As measured, the (10-10) surface of GaN (P63mc) has an electron affinity of 4.06 eV ((10-10) face, scanning tunnelling spectroscopy in vacuum). When a (10$\bar{1}$0)-oriented surface of GaN (t$_{film}$ = 11.2 Å) is calculated with PBEsol, the E$_{vac}$ − E$_{CBM}$ is 4.26 eV.